PBEsol run on Al1 As6 Ga1 In4 (Cm) finished: energy of formation = -0.24 eV/atom
r2SCAN+D3(BJ) run on Cu1 Ni2 S6 (C2/m) finished: density = 4.315 g/cm³, mean distance to the nearest neighbour = 2.140 Å, lattice constant a = 8.927 Å, lattice constant b = 3.575 Å, lattice constant c = 9.385 Å, β of the conventional cell = 106.4 °
LDA run on Al4 Au3 Co1 (P-3m1), fixed CoAu3Sn4 cell finished: density of states within about 0.2 eV of the Fermi level = 0.587 states/eV per atom
LDA run on Pd8 Sc1 (I4/mmm) (remark: doubtful: it includes the strain energy of another functional's geometry) finished: energy of formation = -0.40 eV/atom
HSE06 run on Ge5 S8 Sn3 (Cm), Cm ordered phase, 12% dissimilar pairs (remark: doubtful: it includes the strain energy of another functional's geometry) finished: energy relative to the Cm order with 25% unlike pairs = -2.671 meV/atom
HLE16 run on delafossite silver aluminate (R-3m), -0.75% [11-20] uniaxial strain finished: mean electron mass = 0.48 m_e
PBEsol run on Al3 Co2 Cu1 (I4/mmm) finished: density of states within about 0.4 eV of the Fermi level = 0.506 states/eV per atom, shear modulus (Hill average) = 87.56 GPa, Young's modulus (Hill average) = 224.5 GPa, elastic constant C11 = 318.6 GPa, elastic constant C12 = 63.12 GPa, elastic constant C13 = 137.3 GPa
HSEsol run on Bi1 Ge1 Sc1 Te4, 2D slab, +0.5% in-plane biaxial strain (remark: doubtful) finished: ionization energy = 6.24 eV
rev-vdW-DF2 run on Hf1 S3 Se1 Zr1 (Pm) finished: lowest optical phonon at the zone centre (negative if imaginary) = 64.43 cm⁻¹
r2SCAN run on Cr2 Pt2 Ta3 Ti1 (I4mm) finished: energy of formation = -0.33 eV/atom
CAM-B3LYP run on Ca3P2O8 (Cmce) finished: calculated smallest direct gap = 9.146 eV
PET-OMat-S (machine-learned potential) run on Au2 Cu2 Ni5 (Immm), biaxially strained by +1% in the (001) plane finished: energy relative to the unstrained cell = 2.061 meV/atom, mean in-plane stress, positive in tension = 2.625 GPa
LDA run on InPS3 (Immm) (remark: doubtful: it relaxed to a cell whose proportions differ from the given one's by over 8%) finished: energy of formation = -0.33 eV/atom
r2SCAN run on B1 Pd2 (Pnnm), biaxially strained by +1.5% in the (001) plane finished: lattice constant a = 4.791 Å, lattice constant b = 5.209 Å, lattice constant c = 3.105 Å, density = 9.586 g/cm³, mean distance to the nearest neighbour = 2.109 Å, shortest distance from Pd to its first shell of neighbours = 2.109 Å; vs measured: B1 Pd2 (Pnnm): a = 4.692, b = 5.127, c = 3.11 Å (diffraction, on the paper's own axes); unstrained B1 Pd2 (anti-CaCl2 type, Pnnm): density 9.93 g/cm³ (calculated from lattice constants, X-ray)
TASK run on Ag1 In1 P2 S5 Se1 (P1) finished: hole mass (harmonic mean over directions) = 1.131 m_e
TASK run on V3Te2Se4 (Cm), +2% uniaxial strain along [010], other dimensions held finished: density of states within about 0.2 eV of the Fermi level = 0.443 states/eV per atom